Computed values

1. rhombohedral Ir3WO8 [R-3], (0001) plane strained biaxially by -1.2%: PBEsol ε⊥ (normal to the (0001) plane) 1.191 %
2. hexagonal NbFeAs2Cl2 [P-6m2], ε_biax = +2% in the (0001) plane, all other strains zero: PBE+D3(BJ) density of states within about 0.2 eV of the Fermi energy 0.584 states/eV per atom, spin polarisation in the vicinity of the Fermi level 24.84 %, maximum local spin moment 0.430 Bohr magnetons, energy relative to the unstrained structure 6.462 meV/atom, mean in-plane stress σ∥ (positive = tensile) 2.963 GPa
3. tetragonal Ti5Te4 [I4/m], under 4 GPa: PBE mean atomic volume 20.5 Å3/atom; vs observed: Ti5Te4 (I4/m) at ambient pressure: volume 21.65 Å³/atom (diffraction)
4. rhombohedral AlAgTe2 [R3m]: LDA mean atomic volume 24.0 Å3/atom; vs observed: AlAgTe2 (I-42d): volume 29.31 Å³/atom (diffraction)